STeZn2 in R3m, rhombohedral was studied in LDA, where its mean electron mass equals 0.11 m_e.

FRb in Fm-3m, cubic (at the lattice parameters of CsF) was studied in GGA-PBE, where its shear modulus (Hill average) equals 6.74 GPa, its Young's modulus (Hill average) equals 16.04 GPa, its elastic constant C11 equals 12.89 GPa, its elastic constant C12 equals 6.47 GPa and its elastic constant C44 equals 11.02 GPa. Experiment gives unstrained FRb (Fm-3m) a shear modulus of 12.7 GPa (single crystal, Voigt-Reuss-Hill average of single-crystal constants), a C11 of 55.3 GPa (295 K), a C12 of 14 GPa (295 K) and a C44 of 9.3 GPa (295 K). Experiment gives unstrained FRb (NaCl structure, Fm-3m) a Young's modulus of 33.35 GPa (polycrystal, 298 K, Voigt-Reuss-Hill average of single-crystal constants, from single-crystal elastic constants).

Within PBEsol on HSE06 bands + spin-orbit coupling, α-NaFeO2-type BiKS2 is found to have an electron mobility at 300 K (mean over directions) of 67.85 cm²/(V s), an electron mobility at 300 K (in the basal plane) of 91.49 cm²/(V s) and an electron mobility at 300 K (along c) of 20.56 cm²/(V s).

Within RPBE, zinc-blende InP in F-43m is found to have a mean electron mass of 0.03 m_e. In the lab, it shows an electron mass of 0.08 m_e (cubic).

NaCl-type MgSe was studied in MACE-MPA-0+D3(BJ) (machine-learned potential), where its volume equals 19.9 Å³/atom.

Within PET-OMat-S (machine-learned potential), Mg2N2Sr in P-3m1, trigonal is found to have a volume of 14.7 Å³/atom.

zinc-blende GaAs in F-43m (+1.5% uniaxial strain along [001]) was studied in GGA-PBE, where its energy relative to the unstrained cell equals 1.269 meV/atom, its uniaxial stress, positive in tension equals 1.147 GPa and its hole mass (harmonic mean over directions) equals 0.051 m_e. Experimentally, unstrained GaAs (zincblende, F-43m) has a hole mass of 0.48 m_e (298 K).

TaAl3 in I4/mmm (on the lattice of HfAl3) was studied in r²SCAN, where its density of states within about 0.2 eV of the Fermi level equals 0.154 states/eV per atom, its mean Fermi velocity equals 3.622 10⁵ m/s, its Drude plasma energy (mean over directions) equals 1.938 eV, its Drude plasma energy (in the basal plane) equals 1.841 eV, its resistivity times mean free path, ρλ (mean over directions) equals 51.17 10⁻¹⁶ Ω m² and its resistivity times mean free path, ρλ (in the basal plane) equals 58.90 10⁻¹⁶ Ω m².

Within GGA-PBE, rock-salt InN in Fm-3m is found to have a density of states within about 0.4 eV of the Fermi level of 0.042 states/eV per atom.

CuCd in P4/mmm (on the lattice of PdCd) was studied in LDA, where its density of states within about 0.2 eV of the Fermi level equals 0.260 states/eV per atom.

Within GGA-PBEsol, Ir3Sn2S2 in R-3m is found to have a bulk modulus of 135 GPa.

cubic SeZn (+2% biaxial strain in (111), no Poisson relaxation) was studied in PET-OMat-S+D3(BJ) (machine-learned potential), where its energy relative to the unstrained cell equals 8.239 meV/atom and its mean in-plane stress, positive in tension equals 2.756 GPa.